Simulation summary

DFT-PBEsol gives monoclinic niobium diarsenide (C2/m, No. 12) (+4.5% shear deformation between [010] and [100]) an electronic density of states near the Fermi level (within about 0.2 eV) of 0.101 states/eV per atom. When TiO2 (rutile, P42/mnm) at ambient pressure is measured, a = 4.594 Å and the density is 4.24 g/cm³. DFT-PBE predicts that rutile TiO2 (P42/mnm) (at 3 GPa) has an a of 4.619 Å, a cell length c of 2.960 Å, a crystal density of 4.199 g/cm^3, an average nearest-neighbor distance of 1.955 Å, a shortest Ti–neighbor distance in the first coordination shell of 1.955 Å and a maximum first-shell bond length around titanium of 1.989 Å. DFT-PBE gives Ni9Pt2Mn (P4/mmm) a volume of 12.0 Å³ per atom. DFT-PBE predicts that polar orthorhombic zirconia (+3% [010] uniaxial strain) has a maximum first-shell bond length around zirconium of 2.311 Å and a mean transverse strain ε_trans of -0.806 %. DFT (LDA) gives hexagonal TiMoCo6 (P-6m2, No. 187) (remark: doubtful: it includes the strain energy of another functional's geometry) a ΔH_f of -0.27 eV per atom. SevenNet-l3i5 (machine-learned potential) predicts that tetragonal Ti3NbN4 (P4/mmm, No. 123) has a Hill shear modulus of 117.9 GPa, an E_VRH of 312.2 GPa, an elastic constant C11 of 430.8 GPa, an elastic constant C12 of 257.9 GPa, an elastic constant C13 of 184.6 GPa and an elastic constant C33 of 551.1 GPa. SCAN predicts that trigonal In3BN4 (P3m1, No. 156) has a ΔH_f of 0.09 eV per atom. r2SCAN+D3(BJ) gives monoclinic Cd2SnZnO4 (Pm, No. 6) ((001)-plane biaxial strain: +1.2%) a maximum first-shell bond length around zinc of 2.038 Å and a perpendicular strain ε_⊥ along the (001) normal of -1.715 %. DFT-PBE predicts that MoNiSi4 (R-3m) (at 2.5 GPa) has a volume of 14.4 Å³ per atom. DFT-PBE predicts that cubic Hf3FeAl2C (Fd-3m, No. 227) has an a of 12.00 Å. PET-OMAD-S (machine-learned potential) gives orthorhombic Ta3NbWMo3 (Cmm2, No. 35) a volume of 16.4 Å³ per atom. DFT-PBEsol predicts that trigonal TaSiC2 (P3m1, No. 156) has a ΔH_f of 0.01 eV per atom. DFT-PBEsol predicts that Al2PAs (R3m) has a ΔE relative to the P-4m2 configuration of 1.515 meV atom⁻¹. MACE-MPA-0 (machine-learned potential) predicts that Sr2SnTiO6 (Pmm2) has a volume of 13.1 Å³ per atom. MS2 gives cubic germanium nitride (I-43d, No. 220) (remark: doubtful: it includes the strain energy of another functional's geometry) a relative energy E_rel (reference: P63/m structure) of 54.62 meV atom⁻¹. DFT-PBE predicts that rhombohedral MgCo4O5 (R3m, No. 160) has a volume of 11.6 Å³ per atom.